DFT results

BaAg2 in Imma by DFT-r2SCAN => volume 28.4 Å3/atom; vs expt.: volume = 28.16 Å³/atom (diffraction)
MgBeSi2P4 in C2 by r2SCAN+rVV10 => volume 18.6 Å3/atom
Y2HfN in Immm by DFT-r2SCAN => volume 22.1 Å3/atom
MnIr3 in P6_3/mmc by DFT-r2SCAN => volume 13.9 Å3/atom
LaAuSb in P6_3/mmc by DFT-r2SCAN => volume 27.1 Å3/atom; vs expt.: volume = 26.13 Å³/atom (295 K, diffraction)
Mg4NiRh in I422 by r2SCAN+rVV10 => volume 17.4 Å3/atom
Hg8Bi in P-1 by DFT (LDA) => volume 24.1 Å3/atom
SrMgF4 in Cmc2_1 by DFT-r2SCAN => volume 13.2 Å3/atom; vs expt.: SrMgF4 (P21): volume = 13.31 Å³/atom (298 K, diffraction)